Q: What does DFT (r2SCAN) give for sodium zinc orthosilicate (No. 7)?
A: The lattice thermal conductivity along the a axis at 300 K from the Boltzmann transport equation with r2SCAN is 5.11 W m⁻¹ K⁻¹, the r2SCAN lattice thermal conductivity κL in the b direction at 300 K from the phonon Boltzmann equation is 4.21 W m⁻¹ K⁻¹, the phonon thermal conductivity along the c axis at 300 K from r2SCAN Boltzmann transport calculations is 5.76 W m⁻¹ K⁻¹, the phonon mean-free-path at a normalised accumulated thermal conductivity of 0.5 at 300 K (Peierls–Boltzmann equation, r²SCAN) is 56.6 nm, the Tr(κL)/3 of the isotopically pure material at 300 K (BTE, r2SCAN functional) is 5.31 W m⁻¹ K⁻¹ and the four-phonon scattering rate of heat-carrying phonons normalized to their total rate at 300 K (Boltzmann equation, r2SCAN functional) is 11.0 %.

Q: What does DFT (r2SCAN) give for half-Heusler HfPdSn (No. 216)?
A: The lattice thermal conductivity along the a axis at 300 K from the Boltzmann transport equation with r2SCAN is 15.42 W m⁻¹ K⁻¹, the r2SCAN lattice thermal conductivity κL in the b direction at 300 K from the phonon Boltzmann equation is 15.42 W m⁻¹ K⁻¹, the phonon thermal conductivity along the c axis at 300 K from r2SCAN Boltzmann transport calculations is 15.42 W m⁻¹ K⁻¹, the phonon mean-free-path at a normalised accumulated thermal conductivity of 0.5 at 300 K (Peierls–Boltzmann equation, r²SCAN) is 61.1 nm, the Tr(κL)/3 of the isotopically pure material at 300 K (BTE, r2SCAN functional) is 16.09 W m⁻¹ K⁻¹ and the four-phonon scattering rate of heat-carrying phonons normalized to their total rate at 300 K (Boltzmann equation, r2SCAN functional) is 4.4 %.

Task: estimate the DFT (r2SCAN) result for Ca3O7Ti2 (No. 36).
Answer: lattice thermal conductivity along the a axis at 300 K from the Boltzmann transport equation with r2SCAN 3.32 W m⁻¹ K⁻¹, r2SCAN lattice thermal conductivity κL in the b direction at 300 K from the phonon Boltzmann equation 3.56 W m⁻¹ K⁻¹, phonon thermal conductivity along the c axis at 300 K from r2SCAN Boltzmann transport calculations 3.62 W m⁻¹ K⁻¹, phonon mean-free-path at a normalised accumulated thermal conductivity of 0.5 at 300 K (Peierls–Boltzmann equation, r²SCAN) 16.7 nm, Tr(κL)/3 of the isotopically pure material at 300 K (BTE, r2SCAN functional) 3.51 W m⁻¹ K⁻¹ and four-phonon scattering rate of heat-carrying phonons normalized to their total rate at 300 K (Boltzmann equation, r2SCAN functional) 8.8 %

Q: What does DFT (r2SCAN) give for chalcopyrite cadmium silicon arsenide?
A: The lattice thermal conductivity along the a axis at 300 K from the Boltzmann transport equation with r2SCAN is 7.89 W m⁻¹ K⁻¹, the r2SCAN lattice thermal conductivity κL in the b direction at 300 K from the phonon Boltzmann equation is 7.89 W m⁻¹ K⁻¹, the phonon thermal conductivity along the c axis at 300 K from r2SCAN Boltzmann transport calculations is 7.04 W m⁻¹ K⁻¹, the phonon mean-free-path at a normalised accumulated thermal conductivity of 0.5 at 300 K (Peierls–Boltzmann equation, r²SCAN) is 234.3 nm, the Tr(κL)/3 of the isotopically pure material at 300 K (BTE, r2SCAN functional) is 7.71 W m⁻¹ K⁻¹ and the four-phonon scattering rate of heat-carrying phonons normalized to their total rate at 300 K (Boltzmann equation, r2SCAN functional) is 14.5 %.

Q: What does DFT (r2SCAN) give for yttrium orthovanadate (No. 141)?
A: The lattice thermal conductivity along the a axis at 300 K from the Boltzmann transport equation with r2SCAN is 8.05 W m⁻¹ K⁻¹, the r2SCAN lattice thermal conductivity κL in the b direction at 300 K from the phonon Boltzmann equation is 8.05 W m⁻¹ K⁻¹, the phonon thermal conductivity along the c axis at 300 K from r2SCAN Boltzmann transport calculations is 11.51 W m⁻¹ K⁻¹, the phonon mean-free-path at a normalised accumulated thermal conductivity of 0.5 at 300 K (Peierls–Boltzmann equation, r²SCAN) is 23.8 nm, the Tr(κL)/3 of the isotopically pure material at 300 K (BTE, r2SCAN functional) is 9.21 W m⁻¹ K⁻¹ and the four-phonon scattering rate of heat-carrying phonons normalized to their total rate at 300 K (Boltzmann equation, r2SCAN functional) is 8.0 %.
Experiment gives it a thermal conductivity of 8.9 W/(m K) (in the basal plane, 295 K, quasi-one-dimensional flash method) and a thermal conductivity of 12.1 W/(m K) (along c, 295 K, quasi-one-dimensional flash method).

Q: What does DFT (r2SCAN) give for Ba2Se4Si (No. 11)?
A: The lattice thermal conductivity along the a axis at 300 K from the Boltzmann transport equation with r2SCAN is 0.54 W m⁻¹ K⁻¹, the r2SCAN lattice thermal conductivity κL in the b direction at 300 K from the phonon Boltzmann equation is 0.64 W m⁻¹ K⁻¹, the phonon thermal conductivity along the c axis at 300 K from r2SCAN Boltzmann transport calculations is 0.63 W m⁻¹ K⁻¹, the phonon mean-free-path at a normalised accumulated thermal conductivity of 0.5 at 300 K (Peierls–Boltzmann equation, r²SCAN) is 10.9 nm, the Tr(κL)/3 of the isotopically pure material at 300 K (BTE, r2SCAN functional) is 0.60 W m⁻¹ K⁻¹ and the four-phonon scattering rate of heat-carrying phonons normalized to their total rate at 300 K (Boltzmann equation, r2SCAN functional) is 17.9 %.

Q: What does DFT (r2SCAN) give for Na2O3V (No. 62) (remark: without scattering by spins)?
A: The lattice thermal conductivity along the a axis at 300 K from the Boltzmann transport equation with r2SCAN is 4.28 W m⁻¹ K⁻¹, the r2SCAN lattice thermal conductivity κL in the b direction at 300 K from the phonon Boltzmann equation is 2.48 W m⁻¹ K⁻¹, the phonon thermal conductivity along the c axis at 300 K from r2SCAN Boltzmann transport calculations is 2.19 W m⁻¹ K⁻¹, the Tr(κL)/3 of the isotopically pure material at 300 K (BTE, r2SCAN functional) is 3.00 W m⁻¹ K⁻¹ and the lattice contribution to the thermal conductivity at 300 K, maximized over direction (Boltzmann equation, r2SCAN functional) is 4.28 W m⁻¹ K⁻¹.

Q: What does DFT (r2SCAN) give for Al2SSe2 (No. 44)?
A: The lattice thermal conductivity along the a axis at 300 K from the Boltzmann transport equation with r2SCAN is 20.16 W m⁻¹ K⁻¹, the r2SCAN lattice thermal conductivity κL in the b direction at 300 K from the phonon Boltzmann equation is 10.24 W m⁻¹ K⁻¹, the phonon thermal conductivity along the c axis at 300 K from r2SCAN Boltzmann transport calculations is 8.88 W m⁻¹ K⁻¹, the phonon mean-free-path at a normalised accumulated thermal conductivity of 0.5 at 300 K (Peierls–Boltzmann equation, r²SCAN) is 78.2 nm, the Tr(κL)/3 of the isotopically pure material at 300 K (BTE, r2SCAN functional) is 13.68 W m⁻¹ K⁻¹ and the four-phonon scattering rate of heat-carrying phonons normalized to their total rate at 300 K (Boltzmann equation, r2SCAN functional) is 11.3 %.

Task: estimate the r2SCAN+rVV10 result for chalcopyrite silver aluminum sulfide.
Answer: lattice thermal conductivity along the a axis at 300 K from the Boltzmann transport equation with r2SCAN 1.13 W m⁻¹ K⁻¹, r2SCAN lattice thermal conductivity κL in the b direction at 300 K from the phonon Boltzmann equation 1.13 W m⁻¹ K⁻¹, phonon thermal conductivity along the c axis at 300 K from r2SCAN Boltzmann transport calculations 1.00 W m⁻¹ K⁻¹, phonon mean-free-path at a normalised accumulated thermal conductivity of 0.5 at 300 K (Peierls–Boltzmann equation, r²SCAN) 4.8 nm, Tr(κL)/3 of the isotopically pure material at 300 K (BTE, r2SCAN functional) 1.09 W m⁻¹ K⁻¹ and four-phonon scattering rate of heat-carrying phonons normalized to their total rate at 300 K (Boltzmann equation, r2SCAN functional) 33.1 %

Task: estimate the DFT (r2SCAN) result for AgAlMg2Te4 (No. 121).
Answer: lattice thermal conductivity along the a axis at 300 K from the Boltzmann transport equation with r2SCAN 2.93 W m⁻¹ K⁻¹, r2SCAN lattice thermal conductivity κL in the b direction at 300 K from the phonon Boltzmann equation 2.93 W m⁻¹ K⁻¹, phonon thermal conductivity along the c axis at 300 K from r2SCAN Boltzmann transport calculations 2.97 W m⁻¹ K⁻¹, phonon mean-free-path at a normalised accumulated thermal conductivity of 0.5 at 300 K (Peierls–Boltzmann equation, r²SCAN) 109.6 nm, Tr(κL)/3 of the isotopically pure material at 300 K (BTE, r2SCAN functional) 2.97 W m⁻¹ K⁻¹ and four-phonon scattering rate of heat-carrying phonons normalized to their total rate at 300 K (Boltzmann equation, r2SCAN functional) 21.7 %

Q: What does r2SCAN+rVV10 give for Bi4SnTe7 (No. 164)?
A: The lattice thermal conductivity along the a axis at 300 K from the Boltzmann transport equation with r2SCAN is 1.66 W m⁻¹ K⁻¹, the r2SCAN lattice thermal conductivity κL in the b direction at 300 K from the phonon Boltzmann equation is 1.66 W m⁻¹ K⁻¹, the phonon thermal conductivity along the c axis at 300 K from r2SCAN Boltzmann transport calculations is 0.57 W m⁻¹ K⁻¹, the phonon mean-free-path at a normalised accumulated thermal conductivity of 0.5 at 300 K (Peierls–Boltzmann equation, r²SCAN) is 22.2 nm, the Tr(κL)/3 of the isotopically pure material at 300 K (BTE, r2SCAN functional) is 1.30 W m⁻¹ K⁻¹ and the four-phonon scattering rate of heat-carrying phonons normalized to their total rate at 300 K (Boltzmann equation, r2SCAN functional) is 8.3 %.

Q: What does DFT (r2SCAN) give for Cu3Ga3SiTe8 (No. 81)?
A: The lattice thermal conductivity along the a axis at 300 K from the Boltzmann transport equation with r2SCAN is 6.61 W m⁻¹ K⁻¹, the r2SCAN lattice thermal conductivity κL in the b direction at 300 K from the phonon Boltzmann equation is 6.61 W m⁻¹ K⁻¹, the phonon thermal conductivity along the c axis at 300 K from r2SCAN Boltzmann transport calculations is 7.06 W m⁻¹ K⁻¹, the phonon mean-free-path at a normalised accumulated thermal conductivity of 0.5 at 300 K (Peierls–Boltzmann equation, r²SCAN) is 150.1 nm, the Tr(κL)/3 of the isotopically pure material at 300 K (BTE, r2SCAN functional) is 6.89 W m⁻¹ K⁻¹ and the four-phonon scattering rate of heat-carrying phonons normalized to their total rate at 300 K (Boltzmann equation, r2SCAN functional) is 10.2 %.

Q: What does DFT (r2SCAN) give for cotunnite-type barium hydride?
A: The lattice thermal conductivity along the a axis at 300 K from the Boltzmann transport equation with r2SCAN is 5.18 W m⁻¹ K⁻¹, the r2SCAN lattice thermal conductivity κL in the b direction at 300 K from the phonon Boltzmann equation is 5.78 W m⁻¹ K⁻¹, the phonon thermal conductivity along the c axis at 300 K from r2SCAN Boltzmann transport calculations is 5.39 W m⁻¹ K⁻¹, the phonon mean-free-path at a normalised accumulated thermal conductivity of 0.5 at 300 K (Peierls–Boltzmann equation, r²SCAN) is 22.6 nm, the Tr(κL)/3 of the isotopically pure material at 300 K (BTE, r2SCAN functional) is 5.51 W m⁻¹ K⁻¹ and the four-phonon scattering rate of heat-carrying phonons normalized to their total rate at 300 K (Boltzmann equation, r2SCAN functional) is 7.0 %.

Q: What does DFT (r2SCAN) give for ilmenite-type zinc metagermanate (No. 148)?
A: The lattice thermal conductivity along the a axis at 300 K from the Boltzmann transport equation with r2SCAN is 10.66 W m⁻¹ K⁻¹, the r2SCAN lattice thermal conductivity κL in the b direction at 300 K from the phonon Boltzmann equation is 10.66 W m⁻¹ K⁻¹, the phonon thermal conductivity along the c axis at 300 K from r2SCAN Boltzmann transport calculations is 7.15 W m⁻¹ K⁻¹, the phonon mean-free-path at a normalised accumulated thermal conductivity of 0.5 at 300 K (Peierls–Boltzmann equation, r²SCAN) is 43.8 nm, the Tr(κL)/3 of the isotopically pure material at 300 K (BTE, r2SCAN functional) is 9.66 W m⁻¹ K⁻¹ and the four-phonon scattering rate of heat-carrying phonons normalized to their total rate at 300 K (Boltzmann equation, r2SCAN functional) is 10.0 %.

Task: estimate the r2SCAN+rVV10 result for tetragonal silver indium sulfide.
Answer: lattice thermal conductivity along the a axis at 300 K from the Boltzmann transport equation with r2SCAN 0.69 W m⁻¹ K⁻¹, r2SCAN lattice thermal conductivity κL in the b direction at 300 K from the phonon Boltzmann equation 0.69 W m⁻¹ K⁻¹, phonon thermal conductivity along the c axis at 300 K from r2SCAN Boltzmann transport calculations 0.72 W m⁻¹ K⁻¹, phonon mean-free-path at a normalised accumulated thermal conductivity of 0.5 at 300 K (Peierls–Boltzmann equation, r²SCAN) 5.7 nm, Tr(κL)/3 of the isotopically pure material at 300 K (BTE, r2SCAN functional) 0.71 W m⁻¹ K⁻¹ and four-phonon scattering rate of heat-carrying phonons normalized to their total rate at 300 K (Boltzmann equation, r2SCAN functional) 42.0 %

Task: estimate the r2SCAN+rVV10 result for HgCd2Se3 (Cc).
Answer: lattice thermal conductivity along the a axis at 300 K from the Boltzmann transport equation with r2SCAN 0.72 W m⁻¹ K⁻¹, r2SCAN lattice thermal conductivity κL in the b direction at 300 K from the phonon Boltzmann equation 0.64 W m⁻¹ K⁻¹, phonon thermal conductivity along the c axis at 300 K from r2SCAN Boltzmann transport calculations 0.76 W m⁻¹ K⁻¹, phonon mean-free-path at a normalised accumulated thermal conductivity of 0.5 at 300 K (Peierls–Boltzmann equation, r²SCAN) 7.0 nm, Tr(κL)/3 of the isotopically pure material at 300 K (BTE, r2SCAN functional) 0.71 W m⁻¹ K⁻¹ and four-phonon scattering rate of heat-carrying phonons normalized to their total rate at 300 K (Boltzmann equation, r2SCAN functional) 36.9 %

Task: estimate the DFT (r2SCAN) result for CuInSiSe4 (I-4).
Answer: lattice thermal conductivity along the a axis at 300 K from the Boltzmann transport equation with r2SCAN 4.39 W m⁻¹ K⁻¹, r2SCAN lattice thermal conductivity κL in the b direction at 300 K from the phonon Boltzmann equation 4.39 W m⁻¹ K⁻¹, phonon thermal conductivity along the c axis at 300 K from r2SCAN Boltzmann transport calculations 6.28 W m⁻¹ K⁻¹, phonon mean-free-path at a normalised accumulated thermal conductivity of 0.5 at 300 K (Peierls–Boltzmann equation, r²SCAN) 104.6 nm, Tr(κL)/3 of the isotopically pure material at 300 K (BTE, r2SCAN functional) 5.07 W m⁻¹ K⁻¹ and four-phonon scattering rate of heat-carrying phonons normalized to their total rate at 300 K (Boltzmann equation, r2SCAN functional) 13.9 %

Task: estimate the DFT (r2SCAN) result for Be2GeLa2O7 (No. 113).
Answer: lattice thermal conductivity along the a axis at 300 K from the Boltzmann transport equation with r2SCAN 6.72 W m⁻¹ K⁻¹, r2SCAN lattice thermal conductivity κL in the b direction at 300 K from the phonon Boltzmann equation 6.72 W m⁻¹ K⁻¹, phonon thermal conductivity along the c axis at 300 K from r2SCAN Boltzmann transport calculations 7.06 W m⁻¹ K⁻¹, phonon mean-free-path at a normalised accumulated thermal conductivity of 0.5 at 300 K (Peierls–Boltzmann equation, r²SCAN) 84.8 nm, Tr(κL)/3 of the isotopically pure material at 300 K (BTE, r2SCAN functional) 6.85 W m⁻¹ K⁻¹ and four-phonon scattering rate of heat-carrying phonons normalized to their total rate at 300 K (Boltzmann equation, r2SCAN functional) 4.4 %

Task: estimate the r2SCAN+rVV10 result for ordered CdTe0.75Se0.25 (No. 25).
Answer: lattice thermal conductivity along the a axis at 300 K from the Boltzmann transport equation with r2SCAN 3.88 W m⁻¹ K⁻¹, r2SCAN lattice thermal conductivity κL in the b direction at 300 K from the phonon Boltzmann equation 3.54 W m⁻¹ K⁻¹, phonon thermal conductivity along the c axis at 300 K from r2SCAN Boltzmann transport calculations 3.79 W m⁻¹ K⁻¹, phonon mean-free-path at a normalised accumulated thermal conductivity of 0.5 at 300 K (Peierls–Boltzmann equation, r²SCAN) 142.8 nm, Tr(κL)/3 of the isotopically pure material at 300 K (BTE, r2SCAN functional) 3.77 W m⁻¹ K⁻¹ and four-phonon scattering rate of heat-carrying phonons normalized to their total rate at 300 K (Boltzmann equation, r2SCAN functional) 29.5 %

Task: estimate the DFT (r2SCAN) result for perovskite holmium chromite (remark: without scattering by spins).
Answer: lattice thermal conductivity along the a axis at 300 K from the Boltzmann transport equation with r2SCAN 9.89 W m⁻¹ K⁻¹, r2SCAN lattice thermal conductivity κL in the b direction at 300 K from the phonon Boltzmann equation 8.87 W m⁻¹ K⁻¹, phonon thermal conductivity along the c axis at 300 K from r2SCAN Boltzmann transport calculations 9.08 W m⁻¹ K⁻¹, Tr(κL)/3 of the isotopically pure material at 300 K (BTE, r2SCAN functional) 9.32 W m⁻¹ K⁻¹ and lattice contribution to the thermal conductivity at 300 K, maximized over direction (Boltzmann equation, r2SCAN functional) 9.89 W m⁻¹ K⁻¹

Task: estimate the DFT (r2SCAN) result for α-magnesium sesquicarbide.
Answer: lattice thermal conductivity along the a axis at 300 K from the Boltzmann transport equation with r2SCAN 33.24 W m⁻¹ K⁻¹, r2SCAN lattice thermal conductivity κL in the b direction at 300 K from the phonon Boltzmann equation 23.76 W m⁻¹ K⁻¹, phonon thermal conductivity along the c axis at 300 K from r2SCAN Boltzmann transport calculations 30.53 W m⁻¹ K⁻¹, phonon mean-free-path at a normalised accumulated thermal conductivity of 0.5 at 300 K (Peierls–Boltzmann equation, r²SCAN) 67.0 nm, Tr(κL)/3 of the isotopically pure material at 300 K (BTE, r2SCAN functional) 30.69 W m⁻¹ K⁻¹ and four-phonon scattering rate of heat-carrying phonons normalized to their total rate at 300 K (Boltzmann equation, r2SCAN functional) 6.2 %

Task: estimate the DFT (r2SCAN) result for CdGe2MgP4 (No. 82).
Answer: lattice thermal conductivity along the a axis at 300 K from the Boltzmann transport equation with r2SCAN 13.88 W m⁻¹ K⁻¹, r2SCAN lattice thermal conductivity κL in the b direction at 300 K from the phonon Boltzmann equation 13.88 W m⁻¹ K⁻¹, phonon thermal conductivity along the c axis at 300 K from r2SCAN Boltzmann transport calculations 13.05 W m⁻¹ K⁻¹, phonon mean-free-path at a normalised accumulated thermal conductivity of 0.5 at 300 K (Peierls–Boltzmann equation, r²SCAN) 292.4 nm, Tr(κL)/3 of the isotopically pure material at 300 K (BTE, r2SCAN functional) 14.25 W m⁻¹ K⁻¹ and four-phonon scattering rate of heat-carrying phonons normalized to their total rate at 300 K (Boltzmann equation, r2SCAN functional) 8.6 %

Task: estimate the DFT (r2SCAN) result for Cu2MgSiTe4 (I-42m).
Answer: lattice thermal conductivity along the a axis at 300 K from the Boltzmann transport equation with r2SCAN 6.61 W m⁻¹ K⁻¹, r2SCAN lattice thermal conductivity κL in the b direction at 300 K from the phonon Boltzmann equation 6.61 W m⁻¹ K⁻¹, phonon thermal conductivity along the c axis at 300 K from r2SCAN Boltzmann transport calculations 5.26 W m⁻¹ K⁻¹, phonon mean-free-path at a normalised accumulated thermal conductivity of 0.5 at 300 K (Peierls–Boltzmann equation, r²SCAN) 111.1 nm, Tr(κL)/3 of the isotopically pure material at 300 K (BTE, r2SCAN functional) 6.29 W m⁻¹ K⁻¹ and four-phonon scattering rate of heat-carrying phonons normalized to their total rate at 300 K (Boltzmann equation, r2SCAN functional) 17.0 %

Task: estimate the DFT (r2SCAN) result for Al2Cu2SSe3 (No. 5).
Answer: lattice thermal conductivity along the a axis at 300 K from the Boltzmann transport equation with r2SCAN 5.91 W m⁻¹ K⁻¹, r2SCAN lattice thermal conductivity κL in the b direction at 300 K from the phonon Boltzmann equation 5.54 W m⁻¹ K⁻¹, phonon thermal conductivity along the c axis at 300 K from r2SCAN Boltzmann transport calculations 5.66 W m⁻¹ K⁻¹, phonon mean-free-path at a normalised accumulated thermal conductivity of 0.5 at 300 K (Peierls–Boltzmann equation, r²SCAN) 146.3 nm, Tr(κL)/3 of the isotopically pure material at 300 K (BTE, r2SCAN functional) 5.79 W m⁻¹ K⁻¹ and four-phonon scattering rate of heat-carrying phonons normalized to their total rate at 300 K (Boltzmann equation, r2SCAN functional) 13.5 %

Q: What does DFT (r2SCAN) give for scheelite-type calcium molybdate?
A: The lattice thermal conductivity along the a axis at 300 K from the Boltzmann transport equation with r2SCAN is 3.60 W m⁻¹ K⁻¹, the r2SCAN lattice thermal conductivity κL in the b direction at 300 K from the phonon Boltzmann equation is 3.60 W m⁻¹ K⁻¹, the phonon thermal conductivity along the c axis at 300 K from r2SCAN Boltzmann transport calculations is 3.31 W m⁻¹ K⁻¹, the phonon mean-free-path at a normalised accumulated thermal conductivity of 0.5 at 300 K (Peierls–Boltzmann equation, r²SCAN) is 12.6 nm, the Tr(κL)/3 of the isotopically pure material at 300 K (BTE, r2SCAN functional) is 3.54 W m⁻¹ K⁻¹ and the four-phonon scattering rate of heat-carrying phonons normalized to their total rate at 300 K (Boltzmann equation, r2SCAN functional) is 5.7 %.
Measurements on CaMoO4 (I41/a) find a thermal conductivity of 3.95 W/(m K) (in the basal plane, 295 K, quoted from Flournoy and Brixner 1965) and a thermal conductivity of 3.82 W/(m K) (along c, 295 K, quoted from Flournoy and Brixner 1965).

Task: estimate the DFT (r2SCAN) result for CuIn3Sb2Te2 (No. 115) (remark: without scattering by electrons).
Answer: lattice thermal conductivity along the a axis at 300 K from the Boltzmann transport equation with r2SCAN 7.43 W m⁻¹ K⁻¹, r2SCAN lattice thermal conductivity κL in the b direction at 300 K from the phonon Boltzmann equation 7.43 W m⁻¹ K⁻¹, phonon thermal conductivity along the c axis at 300 K from r2SCAN Boltzmann transport calculations 5.64 W m⁻¹ K⁻¹, Tr(κL)/3 of the isotopically pure material at 300 K (BTE, r2SCAN functional) 6.88 W m⁻¹ K⁻¹ and lattice contribution to the thermal conductivity at 300 K, maximized over direction (Boltzmann equation, r2SCAN functional) 7.43 W m⁻¹ K⁻¹

Task: estimate the DFT (r2SCAN) result for NiO4V (No. 12) (remark: without scattering by electrons or spins).
Answer: lattice thermal conductivity along the a axis at 300 K from the Boltzmann transport equation with r2SCAN 9.96 W m⁻¹ K⁻¹, r2SCAN lattice thermal conductivity κL in the b direction at 300 K from the phonon Boltzmann equation 10.74 W m⁻¹ K⁻¹, phonon thermal conductivity along the c axis at 300 K from r2SCAN Boltzmann transport calculations 6.24 W m⁻¹ K⁻¹, Tr(κL)/3 of the isotopically pure material at 300 K (BTE, r2SCAN functional) 8.85 W m⁻¹ K⁻¹ and lattice contribution to the thermal conductivity at 300 K, maximized over direction (Boltzmann equation, r2SCAN functional) 10.74 W m⁻¹ K⁻¹

Q: What does DFT (r2SCAN) give for AlCuSSe (No. 9)?
A: The lattice thermal conductivity along the a axis at 300 K from the Boltzmann transport equation with r2SCAN is 5.99 W m⁻¹ K⁻¹, the r2SCAN lattice thermal conductivity κL in the b direction at 300 K from the phonon Boltzmann equation is 5.45 W m⁻¹ K⁻¹, the phonon thermal conductivity along the c axis at 300 K from r2SCAN Boltzmann transport calculations is 6.26 W m⁻¹ K⁻¹, the phonon mean-free-path at a normalised accumulated thermal conductivity of 0.5 at 300 K (Peierls–Boltzmann equation, r²SCAN) is 180.2 nm, the Tr(κL)/3 of the isotopically pure material at 300 K (BTE, r2SCAN functional) is 6.00 W m⁻¹ K⁻¹ and the four-phonon scattering rate of heat-carrying phonons normalized to their total rate at 300 K (Boltzmann equation, r2SCAN functional) is 11.8 %.

Task: estimate the DFT (r2SCAN) result for BiCaO3 (No. 146).
Answer: lattice thermal conductivity along the a axis at 300 K from the Boltzmann transport equation with r2SCAN 3.81 W m⁻¹ K⁻¹, r2SCAN lattice thermal conductivity κL in the b direction at 300 K from the phonon Boltzmann equation 3.81 W m⁻¹ K⁻¹, phonon thermal conductivity along the c axis at 300 K from r2SCAN Boltzmann transport calculations 3.31 W m⁻¹ K⁻¹, phonon mean-free-path at a normalised accumulated thermal conductivity of 0.5 at 300 K (Peierls–Boltzmann equation, r²SCAN) 54.0 nm, Tr(κL)/3 of the isotopically pure material at 300 K (BTE, r2SCAN functional) 3.65 W m⁻¹ K⁻¹ and four-phonon scattering rate of heat-carrying phonons normalized to their total rate at 300 K (Boltzmann equation, r2SCAN functional) 7.0 %

Task: estimate the DFT (r2SCAN) result for aluminum arsenide.
Answer: lattice thermal conductivity along the a axis at 300 K from the Boltzmann transport equation with r2SCAN 102.26 W m⁻¹ K⁻¹, r2SCAN lattice thermal conductivity κL in the b direction at 300 K from the phonon Boltzmann equation 102.26 W m⁻¹ K⁻¹, phonon thermal conductivity along the c axis at 300 K from r2SCAN Boltzmann transport calculations 102.26 W m⁻¹ K⁻¹, phonon mean-free-path at a normalised accumulated thermal conductivity of 0.5 at 300 K (Peierls–Boltzmann equation, r²SCAN) 412.5 nm, Tr(κL)/3 of the isotopically pure material at 300 K (BTE, r2SCAN functional) 102.26 W m⁻¹ K⁻¹ and four-phonon scattering rate of heat-carrying phonons normalized to their total rate at 300 K (Boltzmann equation, r2SCAN functional) 17.6 %
In experiments on it, the thermal conductivity is 84 W/(m K) (sphalerite, 300 K) and the thermal conductivity is 0.8 W/(cm K) (300 K).

Q: What does DFT (r2SCAN) give for BaTb2Te4 (Pnma)?
A: The lattice thermal conductivity along the a axis at 300 K from the Boltzmann transport equation with r2SCAN is 0.92 W m⁻¹ K⁻¹, the r2SCAN lattice thermal conductivity κL in the b direction at 300 K from the phonon Boltzmann equation is 2.15 W m⁻¹ K⁻¹, the phonon thermal conductivity along the c axis at 300 K from r2SCAN Boltzmann transport calculations is 1.15 W m⁻¹ K⁻¹, the phonon mean-free-path at a normalised accumulated thermal conductivity of 0.5 at 300 K (Peierls–Boltzmann equation, r²SCAN) is 22.6 nm, the Tr(κL)/3 of the isotopically pure material at 300 K (BTE, r2SCAN functional) is 1.42 W m⁻¹ K⁻¹ and the four-phonon scattering rate of heat-carrying phonons normalized to their total rate at 300 K (Boltzmann equation, r2SCAN functional) is 8.2 %.

Task: estimate the DFT (r2SCAN) result for ordered In0.5Al0.5Sb (No. 115).
Answer: lattice thermal conductivity along the a axis at 300 K from the Boltzmann transport equation with r2SCAN 18.46 W m⁻¹ K⁻¹, r2SCAN lattice thermal conductivity κL in the b direction at 300 K from the phonon Boltzmann equation 18.46 W m⁻¹ K⁻¹, phonon thermal conductivity along the c axis at 300 K from r2SCAN Boltzmann transport calculations 14.26 W m⁻¹ K⁻¹, phonon mean-free-path at a normalised accumulated thermal conductivity of 0.5 at 300 K (Peierls–Boltzmann equation, r²SCAN) 228.1 nm, Tr(κL)/3 of the isotopically pure material at 300 K (BTE, r2SCAN functional) 17.20 W m⁻¹ K⁻¹ and four-phonon scattering rate of heat-carrying phonons normalized to their total rate at 300 K (Boltzmann equation, r2SCAN functional) 15.9 %